Crystal; Symmetry; Case; Functional; Remark; Result; observed
PdPbBi; I4mm; +0.5% (001) biaxial strain; LDA (VWN); -; "Fermi-level density of states 0.427 states/eV per atom; average electron speed at the Fermi level 8.573 10⁵ m/s"; -
Sr2Mn2ZnSn3; I4mm; on the lattice of Sr2Mn2ZnBi3; r2SCAN; -; "Fermi-level density of states 0.551 states/eV per atom; spin polarisation near the Fermi level -2.48 %; largest atomic spin magnetic moment 3.721 μB"; -
NiPt; P-6m2; in the unit cell of NiAg; LDA; -; "Fermi-level density of states 1.957 states/eV per atom; spin polarisation near the Fermi level -77.87 %; largest atomic spin magnetic moment 0.740 μB"; unstrained Ni0.5Pt0.5 (alloy, Fm-3m): ordered moment 0.28 μB (for Ni, magnetic diffuse neutron scattering)
Si7C; P3m1; -0.8% uniaxial strain parallel to [11-20]; PBE; -; "Fermi-level density of states 0.091 states/eV per atom; energy difference ΔE with respect to the unstrained lattice 0.509 meV/atom; uniaxial stress (tension positive) -1.112 GPa"; -
CaZrC4; P-1; +1.2% (001) biaxial strain; LDA; -; Fermi-level density of states 0.255 states/eV per atom; -
TaGeSi; I4mm; -1% uniaxial strain parallel to [110]; PBEsol; -; "Fermi-level density of states 0.275 states/eV per atom; average electron speed at the Fermi level 7.832 10⁵ m/s; energy difference ΔE with respect to the unstrained lattice 1.826 meV/atom; uniaxial stress (tension positive) -3.921 GPa"; -
CoRuCu4; P4/mmm; -; r2SCAN; -; "Fermi-level density of states 0.647 states/eV per atom; spin polarisation near the Fermi level -47.44 %; largest atomic spin magnetic moment 2.015 μB"; -
CuPt-ordered In2AsSb; R3m; -; PBE; -; Fermi-level density of states 0.023 states/eV per atom; -
Pr2NiTiO6; Fm-3m; under 12 GPa pressure; r2SCAN; -; "Fermi-level density of states 1.794 states/eV per atom; spin polarisation near the Fermi level 100 %; largest atomic spin magnetic moment 2.037 μB"; -
Mn4Co4CN; P4/mmm; -; PBE; -; "Fermi-level density of states 0.988 states/eV per atom; spin polarisation near the Fermi level -43.09 %; largest atomic spin magnetic moment 2.270 μB"; -
IrTiSi2; Pmn21; -; PBEsol; -; Fermi-level density of states 0.608 states/eV per atom; -
CdIn2HfO4; P-3m1; -; LDA; doubtful; Fermi-level density of states 0.207 states/eV per atom; -